Simulation summary

Ni2Al (space group P-62m) was studied in GGA-PBEsol, where its ρ(300 K) equals 8.3 uOhm cm.
VTiTa<sub>3</sub>N<sub>5</sub> (space group P3m1, No. 156) was studied in GGA-PBEsol, where its ρ(300 K) equals 30.5 uOhm cm.
Within GGA-PBEsol, W<sub>5</sub>TiSb<sub>2</sub> (space group P-4m2, No. 115) is found to have a ρ(300 K) of 23.8 uOhm cm.
TiAuZn (space group P-3m1) (on the lattice of TiRhZn) was studied in r2SCAN meta-GGA, where its ρ(300 K) equals 22.3 uOhm cm.
Measurements on Ni2LuB2C (I4/mmm) find a resistivity of 36 μΩ cm (single crystal, 300 K, dc transport). Within r2SCAN meta-GGA, Ni<sub>2</sub>LuB<sub>2</sub>C (space group I4/mmm, No. 139) is found to have a ρ(300 K) of 47.3 uOhm cm.
Within GGA-PBEsol, Nb<sub>2</sub>ZrSi<sub>2</sub> (space group P4/mbm, No. 127) is found to have a ρ(300 K) of 25.9 uOhm cm.
ZnZr<sub>4</sub>Hf (space group P4/mmm, No. 123) was studied in GGA-PBEsol, where its ρ(300 K) equals 65.9 uOhm cm.
NiCuYGe<sub>2</sub> (space group I-4m2, No. 119) was studied in GGA-PBEsol, where its ρ(300 K) equals 12.5 uOhm cm.